Computed values

Pd4Pt3Zn in C2/m by r2SCAN meta-GGA => plasma frequency 3.72 eV, rms Fermi velocity 2.44 ×10⁵ m/s, resistivity times mean free path 10.7 ×10⁻¹⁶ Ω m², lowest plasma frequency 3.39 eV, highest plasma frequency 3.90 eV, resistivity times mean free path along best axis 9.70 ×10⁻¹⁶ Ω m²
hexagonal Hf3Ti2As3 in No. 193 by r2SCAN meta-GGA => nearest neighbours (Ti–Ti) 2.65 Å, nearest neighbours (Hf–As) 2.67 Å
rhombohedral Sc2MgPd4Zn in No. 166 by r2SCAN meta-GGA => mean Bader charge (Sc) 1.64 e, mean Bader charge (Mg) 1.57 e, mean Bader charge (Pd) -1.26 e, mean Bader charge (Zn) 0.20 e
triclinic (C6H4S4)(C6O2I4) in No. 2 by r²SCAN+rVV10 => volume 16.7 Å³ per atom; vs experiment: volume 17.76 Å³/atom (300 K, diffraction)
monoclinic Pd4In in No. 12 by r2SCAN meta-GGA => reflectance (450 nm) 53 %, reflectance (550 nm) 60 %, reflectance (633 nm) 65 %, reflectance (650 nm) 65 %
tetragonal C12H12Ag2CoN8 in No. 114 by r²SCAN+rVV10 => effective density of valence states at 300 K 1e+21 per cm³, distance to the next valence band of its spin 0.00 eV, distance to the valence top of the other spin 0.09 eV
monoclinic Cr3Pd7 in No. 12 by r2SCAN meta-GGA => elastic constant (C44) 85.5 GPa, elastic constant (C55) 44.3 GPa, elastic constant (C66) 81.7 GPa, elastic constant (C15) 17.1 GPa, elastic constant (C25) 6.9 GPa, elastic constant (C35) -21.8 GPa
tetragonal Ta2VMo in No. 123 by r2SCAN meta-GGA => quadrupole coupling size (V) 0.119 MHz, highest NQR line (V) 0.026 MHz, field gradient Vzz (Mo) -1.07 ×10²¹ V/m², field gradient's asymmetry (Mo) 0.00, quadrupole coupling size (Mo) 0.567 MHz, highest NQR line (Mo) 0.170 MHz
tetragonal ScHfCo2 in No. 123 by r2SCAN meta-GGA => magnetisation 0.21 T, spin polarisation at Fermi level 62 %
tetragonal Hf4Co4Si7 in No. 139 by r2SCAN meta-GGA => absorption of a small sphere in water (400 to 700 nm) 13 μm²/μm³, absorption of a small sphere in water (700 to 1350 nm) 6.3 μm²/μm³
HfNb2Al in P21/m by r2SCAN meta-GGA => colour CIELAB (L*) 81, colour CIELAB (a*) -2, colour CIELAB (b*) 8, colour CIELAB (C*) 9
C5H6O4S3 in C2/c by r²SCAN+rVV10 => electron density of states mass 6.2 m_e, effective density of conduction states at 300 K 3.8e+20 per cm³, distance to the next conduction band 0.00 eV, hole mass 1.3 m_e, hole density of states mass 2.4 m_e, effective density of valence states at 300 K 9.2e+19 per cm³
monoclinic SrRuZn3 in No. 12 by r2SCAN meta-GGA => states at the Fermi level 0.22 per eV per atom
cubic Ag3ZnIn8 in No. 221 by r2SCAN meta-GGA => shear modulus 16.7 GPa, Young's modulus 45.3 GPa, Poisson ratio 0.36, density 7.55 g/cm³, hydrostatic bulk modulus 52.9 GPa, universal anisotropy index 0.54
tetragonal Pd4AuHgAs in No. 123 by r2SCAN meta-GGA => mean Bader basin volume (Pd) 16.7 Å³, mean Bader basin volume (Au) 18.4 Å³, mean Bader basin volume (Hg) 17.7 Å³, mean Bader basin volume (As) 14.2 Å³
monoclinic HfTi4Os in No. 12 by r2SCAN meta-GGA => reflectance (450 nm) 55 %, reflectance (550 nm) 53 %, reflectance (633 nm) 51 %, reflectance (650 nm) 51 %
orthorhombic Ca4CuAu3 in No. 25 by r2SCAN meta-GGA => states at the Fermi level 0.59 per eV per atom
K4AgCd3F12 in Im-3m by r2SCAN meta-GGA => nearest neighbours (Ag–F) 2.19 Å, nearest neighbours (Cd–F) 2.19 Å, nearest neighbours (K–F) 3.10 Å
trigonal Ba3BiFe2O8 in No. 164 by r²SCAN+U => electrons per atom (filled shells, Ba 5p) 5.9, band centre from the valence band top (filled shells, Ba 5p) -11.34 eV, electrons per atom (filled shells, Bi 6s) 1.4, band centre from the valence band top (filled shells, Bi 6s) -8.14 eV, electrons per atom (filled shells, Bi 6p) 1.2, band centre from the valence band top (filled shells, Bi 6p) -4.53 eV
Zr6MoZn5 in Cmmm by r2SCAN meta-GGA => elastic constant (C11) 194 GPa, elastic constant (C12) 59.6 GPa, elastic constant (C13) 101 GPa, elastic constant (C22) 199 GPa, elastic constant (C23) 99.6 GPa, elastic constant (C33) 153 GPa
monoclinic C13H13BrN2O5 in No. 4 by r²SCAN+rVV10 => formation energy -0.24 eV per atom
PdInGe in F-43m by r2SCAN meta-GGA => permittivity at 633 nm (ε1) 4.6, permittivity at 633 nm (ε2) 22
orthorhombic Cs2BeCrSe4 in No. 70 by r²SCAN+rVV10 shifted to the HSE06 gap => calculated onset above band gap 0.04 eV, onset of direct absorption at 10 per μm 1.82 eV, direct absorption at 589 nm 5.5 per μm, efficiency of an ideal solar cell 0.5 μm thick by direct absorption 30.0 %
tetragonal Y2HfN3 in No. 139 by r2SCAN meta-GGA (remark: metallic, and in good metals electrons carry most of the heat) => electronic thermal conductivity by Wiedemann Franz at 300 K 41 W/(m K), bulk over shear modulus 1.34, longitudinal sound speed 6.93 km/s, transverse sound speed 4.24 km/s, mean sound speed 4.68 km/s, Debye temperature 586 K, minimum lattice thermal conductivity 1.5 W/(m K)
Pt9InSb2 in P4/mmm by r2SCAN meta-GGA => mean interband ε2 from 800 to 2500 nm 19
thio-LISICON Li4GeS4 by r2SCAN meta-GGA => elastic constant (C11) 65.4 GPa, elastic constant (C12) 23.4 GPa, elastic constant (C13) 21.0 GPa, elastic constant (C22) 63.0 GPa, elastic constant (C23) 20.4 GPa, elastic constant (C33) 56.8 GPa
Cu2PuCl6 in P21/c by r²SCAN+U+rVV10 => electrons per atom (filled shells, Cu 3d) 9.8, band centre from the valence band top (filled shells, Cu 3d) -1.39 eV, electrons per atom (filled shells, Pu 6d) 2.2, electrons per atom (filled shells, Pu 5f) 5.0, band centre from the valence band top (filled shells, Pu 5f) -1.47 eV, electrons per atom (filled shells, Cl 3p) 5.3
orthorhombic BaZn2AlGe in No. 44 by r2SCAN meta-GGA => elastic constant (C11) 110 GPa, elastic constant (C12) 29.6 GPa, elastic constant (C13) 39.4 GPa, elastic constant (C22) 94.4 GPa, elastic constant (C23) 37.1 GPa, elastic constant (C33) 91.0 GPa
monoclinic Cs2Pm2ZrS6 in No. 12 by r²SCAN+rVV10 => electron effective mass 0.72 electron masses
cubic MgTaMn4 in No. 216 by r2SCAN meta-GGA => states at the Fermi level per eV per atom of its element (Ta 5d) 0.50, states at the Fermi level per eV per atom of its element (Mn 3d) 0.48
CoSeCl in P21/m by HSE06 hybrid DFT => calculated least direct gap 2.47 eV, calculated band gap with spin-orbit coupling 2.06 eV
triclinic C12H13O9Rb in No. 2 by r²SCAN+rVV10 => mean Bader charge (Rb) 0.92 e, mean Bader charge (H) 0.28 e, mean Bader charge (C) 0.57 e, mean Bader charge (O) -1.26 e